First-principles data

formula; symmetry; case; experiment; method; remark; ω_max(Γ) [1/cm]
CdCu3Sn2O8; Imm2; -; -; MACE-MPA-0 (machine-learned potential); without LO-TO splitting; 623
GeSi3; R3m; at 1 GPa; Si0.75Ge0.25 (diamond-type random alloy, Fd-3m): highest zone-centre phonon = 502 cm⁻¹ (film, 300 K, Raman scattering); Tersoff (force field); without LO-TO splitting; 525
Ba2HgB2O6; R-3m; -; -; MACE-MPA-0 (machine-learned potential); without LO-TO splitting; 1114
BiRuO3; R3m; -; -; MACE-MPA-0 (machine-learned potential); without LO-TO splitting; 552
CdSnPSb; R3m; -; -; PET-OMat-S (machine-learned potential); without LO-TO splitting; 302
Ca3NAs; Pm-3m; -; -; SevenNet-0 (machine-learned potential); without LO-TO splitting; 314
In2AlSb3; P3m1; -; -; PET-MAD-S 1.6 (machine-learned potential); without LO-TO splitting; 315
α-MnS; Fm-3m; on the lattice of MnSe; unstrained MnS (rock salt, Fm-3m): highest zone-centre phonon = 185 cm⁻¹ (infrared reflectance); DFT-PBEsol; without LO-TO splitting; 168
rhombohedral Bi; R-3m; at 3 GPa; Bi (rhombohedral (A7), R-3m) at ambient pressure: highest zone-centre phonon = 98 cm⁻¹ (Raman); DFT-PBE; without LO-TO splitting; 98
Cd2AsBr; R-3m; -; -; MACE-MPA-0 (machine-learned potential); without LO-TO splitting; 127
GaAs; -; -1.5% biaxial strain in the (110) plane; unstrained GaAs (F-43m): highest zone-centre phonon = 269.1 cm⁻¹ (polycrystal, 295 K, micro-Raman); bond-order (force field); without LO-TO splitting; 313
CoAsO3; R3c; -; -; MACE-MPA-0 (machine-learned potential); "doubtful: it relaxed to a cell whose proportions differ from the given one's by over 8%; without LO-TO splitting"; 619
W4Cu3; Fmm2; -; -; PET-OMat-S (machine-learned potential); without LO-TO splitting; 228
MoSi2-type OsAl2; -; -0.8% biaxial strain in the (001) plane; -; DFT-PBEsol; without LO-TO splitting; 467
SnSi5C6; Pm; -; -; PET-MAD-S 1.6 (machine-learned potential); without LO-TO splitting; 891
ScPS4; I-4; -; -; PET-OMAD-S (machine-learned potential); without LO-TO splitting; 537